formula, space group, case, functional, remark, result, measured
K4SrHg4C24, "P6/mmm, no. 191", -, GGA-PBEsol, -, mass per unit volume 4.16 g/cc; DOS at E_F 0.22 per eV per atom, -
calcium pyroniobate (Ca2Nb2O7), "Cc, no. 9", -, r2SCAN meta-GGA, -, high-frequency dielectric constant 4.90; lowest optical phonon frequency at Γ 49 cm⁻¹; max. Gamma-point phonon frequency (incl. LO/TO splitting) 885 cm⁻¹; average frequency of the IR-active modes 97 cm⁻¹; ε_ionic 95.4, -
ordered IrTeI0.5Cl0.5, "Pmm2, no. 25", -, r²SCAN+rVV10, -, theoretical band gap 0.00 eV, -
V4AlGeC2, Pmma, -, r2SCAN meta-GGA, -, mass per unit volume 5.79 g/cc; energy above the convex hull of competing phases 5 meV/atom; cohesive energy 5.73 eV atom⁻¹; DOS at E_F 0.46 per eV per atom, -
WC-type zirconium monosulfide, -, -, r2SCAN meta-GGA, -, mean atomic volume 17.9 Å^3/atom, ZrS (P4/nmm): volume = 19.88 Å³/atom (diffraction)
PbSe, Cmcm, -, r2SCAN meta-GGA, -, mean atomic volume 29.4 Å^3/atom, PbSe (Fm-3m): volume = 28.71 Å³/atom (diffraction)
AgBI4, "I-4, no. 82", "temperature: 300, bands: hse06, carriers: holes, doping: 19", perturbation theory (r²SCAN), -, optical dielectric constant (AMSET input) 4.3, -
LuScPtAu, "F-43m, no. 216", -, "r²SCAN, from the optical spectrum", -, "ω_p,intra 6.25 eV", -
Rb3Cu3Sb2, "R-3m, no. 166", spin-restricted, HSE06 hybrid DFT, -, theoretical minimum direct band gap 1.88 eV; mass per unit volume 4.45 g/cc, -
AcBiO2Se, "I4mm, no. 107", -, r2SCAN meta-GGA, -, ε(0) 49.4, -
CaSn3, "Pm-3m, no. 221", -, GGA-PBE, -, mass per unit volume 6.04 g/cc; energy above the convex hull of competing phases -36 meV/atom; cohesive energy 3.25 eV atom⁻¹; DOS at E_F 0.25 per eV per atom, density = 5.989 g/cm³ (298 K)
CaAl4BC2, "R-3m, no. 166", -, "a learned potential, on a structure that the potential relaxed and DFT didn't", -, "volume after relaxation with a machine-learning interatomic potential instead of DFT 12.83 Å^3/atom; energy of formation ΔE_f from a machine-learned interatomic potential at the geometry optimized with that potential rather than DFT -0.140 eV atom⁻¹; ΔE_MLIP vs. competing phases (MLIP-relaxed, not DFT-relaxed) 178 meV/atom", -
Heusler Fe2VSi, -, -, r2SCAN meta-GGA, -, root mean square Fermi velocity 4.12 10⁵ m/s, -
Ni3ZnN, "Cmcm, no. 63", -, r2SCAN meta-GGA, -, mean atomic volume 10.2 Å^3/atom, -
W3NiB3, "Cmcm, no. 63", -, r²SCAN+rVV10, -, ΔH_f -0.45 eV atom⁻¹, -
CsZnP, "P4/nmm, no. 129", -, r²SCAN+rVV10, or more, m_h* along the heaviest direction 50 m₀, -